First-principles data

Q: What does DFT (PBEsol) give for delafossite CuRhO2 [R-3m] (remark: without LO-TO splitting)?
A: The highest optical phonon frequency at Γ is 688 cm^-1.

Task: estimate the DFT (r2SCAN) result for sulvanite copper niobium sulfide [#215] (+2% uniaxial deformation along [001]) (remark: without LO-TO splitting).
Answer: highest optical phonon frequency at Γ 432 cm^-1
Experiment gives unstrained Cu3NbS4 (P-43m) a highest zone-centre phonon of 440 cm⁻¹ (infrared reflectivity).

Task: estimate the PET-MAD-S 1.6 (machine-learned potential) result for InZn₈Y₂Sc [#25] (remark: without LO-TO splitting).
Answer: highest optical phonon frequency at Γ 235 cm^-1

Q: What does PET-MAD-S 1.6 (machine-learned potential) give for GaIn₂Sb₂P [#8] (remark: without LO-TO splitting)?
A: The highest optical phonon frequency at Γ is 332 cm^-1.

Task: estimate the SevenNet-l3i5 (machine-learned potential) result for InGaPBi [Cm] (remark: without LO-TO splitting).
Answer: highest optical phonon frequency at Γ 322 cm^-1

Task: estimate the DFT (PBEsol) result for ordered AlAs₀.₅P₀.₅ [#156] ((101̄0) biaxial strain, ε = +3%) (remark: without LO-TO splitting).
Answer: highest optical phonon frequency at Γ 397 cm^-1

Q: What does DFT (PBEsol) give for ordered Ge₀.₂₅Si₀.₇₅ [#31] ((001) biaxial strain, ε = -0.75%) (remark: without LO-TO splitting)?
A: The highest optical phonon frequency at Γ is 499 cm^-1.
As measured, Ge0.25Si0.75 (diamond-type random alloy, Fd-3m) has a highest zone-centre phonon of 502 cm⁻¹ (film, 300 K, Raman scattering).

Q: What does PET-OMat-S (machine-learned potential) give for Ga₂B₂N₃P [#156] (remark: without LO-TO splitting)?
A: The highest optical phonon frequency at Γ is 1079 cm^-1.

Q: What does AM05 give for ordered Sn₀.₅Si₀.₅O₂ [#216] (remark: without LO-TO splitting)?
A: The highest optical phonon frequency at Γ is 1053 cm^-1.

Q: What does PET-OMAD-S (machine-learned potential) give for Au4InSb [R3] (remark: without LO-TO splitting)?
A: The highest optical phonon frequency at Γ is 176 cm^-1.

Q: What does DFT-LDA give for In2SeS [R3m] (at 6 GPa) (remark: without LO-TO splitting)?
A: The highest optical phonon frequency at Γ is 298 cm^-1.

Task: estimate the DFT-LDA result for In3P2As [P3m1] (+1.5% biaxial strain in the (0001) plane, other dimensions held) (remark: without LO-TO splitting).
Answer: highest optical phonon frequency at Γ 318 cm^-1